Computed values

Rb3Tl2Cl5 [P4/mmm] by DD-RSH-CAM with spin-orbit coupling -> calculated band-gap energy 4.63 eV
CsBrF [I4/mmm] by HSE06 -> calculated band-gap energy 3.86 eV
Lu3GaZr2F20 [C2/c] by HSE06 -> calculated band-gap energy 8.42 eV
Cs2HfCl6 [Fm-3m] by DD-r²SCANH with spin-orbit coupling -> calculated band-gap energy 7.27 eV [experiment: optical gap 5.6 eV (powder, photoluminescence excitation maximum of the intrinsic 375 nm emission)]
cubic zinc indium sulfide by HSE06 -> calculated band-gap energy 2.44 eV [experiment: band gap 2.0 eV (powder, UV-vis absorption edge)]
Sr3SbAs [R-3] by r2SCAN -> calculated band-gap energy 1.29 eV
CaHg2TiF6 [Fm-3m] by HSE06 -> calculated band-gap energy 2.03 eV
CaPbTe2 [P4/mmm] by HSE06 -> calculated band-gap energy 1.39 eV
Li7Ba3Pd2 [P-3m1], no spin by r2SCAN -> calculated band-gap energy 0.00 eV
BiZrCl6 [I4/m] by r²SCAN+D4 -> calculated band-gap energy 2.22 eV
CsRbNaPO4 [P21/m] by r2SCAN -> calculated band-gap energy 5.00 eV
RbK2Ba3P3 [Amm2] by HSE06 -> calculated band-gap energy 1.27 eV
Cs2CaH4 [I4/mmm] by r²SCAN+rVV10 -> calculated band-gap energy 3.37 eV
W2O3Cl6 [Cmm2] by HSE06 -> calculated band-gap energy 2.87 eV
LiGeBr3 [Pna21] by HSE06 -> calculated band-gap energy 3.65 eV
Sr2ThMn2As4 [C2/m] by HSE06 -> calculated band-gap energy 0.72 eV